Calculated properties

Co₅Ni₂ (space group C2/m), (001) surface, 10.8 Å film; r²SCAN+rVV10; density of states within about 0.2 eV of the Fermi level: 0.829 states/eV per atom; spin polarisation near the Fermi level: -65.11 %; largest spin moment on one atom: 2.179 μB
IrRhIn2 (space group Fm-3m), Co substituting for Ir, 1 in 8; PBEsol (remark: doubtful); net spin moment of the cell: 1.077 μB
La₂Pd₂PAsO₂ (space group P4mm), neutral La vacancy (site 1 of 2), 32-atom cell; v2-sregTM; density of states within about 0.4 eV of the Fermi level: 0.336 states/eV per atom
Na₂H₆PtO₆ (space group P-3); LDA; calculated band gap: 2.6 eV
VPd₂Zn (space group P4/mmm), neutral vanadium vacancy, 32-atom cell, from the pure elements; HSE06 (remark: doubtful: it includes the strain energy of another functional's geometry); formation energy: 2.1 eV
ordered ZrSb₀.₅P₀.₅ (space group P6₃/mmc), (11-20) surface, 9.5 Å film; BEEF-vdW; work function: 4.3 eV
Ti₅V₃Cr₁₆ (space group P-43m); r2SCAN (remark: doubtful: the reference from which the result counts may be unsound); formation energy: 0.1 eV/atom
B1 niobium carbide; r2SCAN; density of states within about 0.4 eV of the Fermi level: 0.348 states/eV per atom
V₃RhAu (space group I4mm), Mn substitutional on Rh, 1 in 5; r2SCAN (remark: doubtful); lattice constant a: 3.034 Å; lattice constant c: 15.45 Å; mean distance from the doped site to its 13 nearest neighbours: 2.816 Å; change in volume per atom: 0.156 %
BiGaO₃ (space group P2₁/c); PBEsol; transverse speed of sound in a polycrystal: 2.010 km/s; elastic Debye temperature: 275.2 K
ordered Mg₀.₅Zn₀.₅O (space group P-4m2); r²SCAN+D3(BJ)-ATM; calculated smallest direct gap: 2.262 eV; vs experimental value: Mg0.5Zn0.5O (alloy, P63mc): band gap 4.5 eV (film)
Y₄IrSe₃ (space group Cmmm); r2SCAN; lattice constant a: 8.326 Å; lattice constant b: 11.68 Å; lattice constant c: 4.031 Å; density: 6.646 g/cm³; mean distance to the nearest neighbour: 2.835 Å; mean distance from Ir to its 6 nearest neighbours: 2.765 Å
Sr₄In₂Ga (space group R-3m), (10-11) surface, 14.3 Å film; BEEF-vdW; density of states within about 0.2 eV of the Fermi level: 1.026 states/eV per atom
Ca₂Ga₂O₅ (space group Ima2), Cd substitutional on Ca, 1 in 8; r²SCAN+rVV10; substitution energy: 4.4 eV
ZrMnCu₄ (space group F-43m); PBEsol; bulk modulus: 146 GPa
Ba₃In₂Ge₂ (space group Immm), (010) surface, 10.1 Å film; r²SCAN+SOC; density of states within about 0.2 eV of the Fermi level: 0.623 states/eV per atom